tetragonal Ni₃Sb (I4/mmm) / r²SCAN / largest atomic magnetic moment: 0.20 μ_B / μ_0M_s: 0.00 T / magnitude of the spin polarization at the Fermi level: 4 %
orthorhombic YGeSbTe₄ (Pnma), temperature: 900, bands: hse06, carriers: holes, doping: 19 / perturbation theory (r2SCAN) / ε∞ (AMSET input): 17.0
orthorhombic LaIrO₃ (Pnma) / r²SCAN / lattice thermal conductivity along the most conductive direction at 300 K (BTE, r2SCAN): 7.50 W/mK
rhombohedral copper metagermanate (R3̄) / r2SCAN+U / bulk modulus K: 74 GPa [lab value: CuGeO3 (Pmma): bulk modulus = 40 GPa (energy-dispersive synchrotron X-ray diffraction)]
rhombohedral KMnSe₂ (R3̄m) / r²SCAN / volume per atom: 24.4 Å³/atom
tetragonal WMo₂Tc₃Al (P4/mmm) / GGA-PBEsol / total magnetic moment per atom: 0.00 μB per atom
orthorhombic W₂RuB₁₂ (Immm) / SCAN / total magnetic moment per atom: 0.00 μB per atom
triclinic Bi₂NOF₁₁ (P1) / r2SCAN+rVV10 / volume per atom: 13.8 Å³/atom
triclinic MgNb₄O₁₀ (P1) / Boltzmann equation in r2SCAN / coherence fraction κC/(κP + κC) at 300 K from r2SCAN BTE calculations: 6.61 % / max/min LTC anisotropy at 300 K (DFT-r2SCAN + BTE): 1.45 / minimum over directions of the lattice thermal conductivity κl at 300 K from r2SCAN Boltzmann transport: 5.11 W/mK / mean fractional phonon linewidth ⟨Γ/ω⟩ at T = 300 K from r²SCAN: 1.7 % / Tr(κL)/3 (r2SCAN, T = 300 K): 6.05 W/mK
MgSnN2 (Pna21) / HSE / computed minimum vertical gap between the valence and conduction bands: 2.30 eV / computed E_gap with SO coupling: 2.30 eV [lab value: MgSnN2 (alloy, Fm-3m): band gap = 2.3 eV]
hexagonal ordered Ge₀.₈₇₅Si₀.₁₂₅ (P6₃mc) / r2SCANh / computed minimum vertical gap between the valence and conduction bands: 0.65 eV / mass per unit volume: 5.01 g/cm³ / energy relative to the most stable decomposition products: 19 meV per atom
monoclinic BaGa₂SnO₆ (C2/m), (001) surface plane / r²SCAN / surface energy σ: 0.83 J/m²
cubic KPtBi (P2₁3) / r²SCAN / shear modulus of elasticity: 8 GPa / Young's modulus E: 23 GPa
MgWO4 (P-1) / r2SCANh / electronic dielectric constant: 3.58 / lowest zone-centre optical mode frequency: 81 cm-1 / frequency of the highest optical mode at the Γ point (LO–TO splitting included): 1057 cm-1 / static birefringence Δn(0): 1.64 / lowest IR-active phonon frequency: 186 cm-1
LaVO4 (I41/amd), temperature: 300 / Boltzmann equation in PET-MAD, on a structure that the potential relaxed and DFT didn't / average κL at 300 K (MLIP, BTE): 6.55 W/mK / largest principal value of the lattice thermal conductivity tensor at 300 K (machine learning interatomic potential, phonon BTE): 8.82 W/mK / min. principal κL (300 K, BTE, MLIP): 5.41 W/mK / max/min LTC anisotropy at 300 K (MLIP-BTE): 1.63 / average isotopically pure lattice thermal conductivity at 300 K (BTE, machine-learning potential): 6.56 W/mK / average fractional linewidth Γ/ω at T = 300 K from the phonon BTE with an ML potential: 2.06 %
triclinic yttrium zirconate (P1̄) / r²SCAN / static dielectric constant ε0: 24.9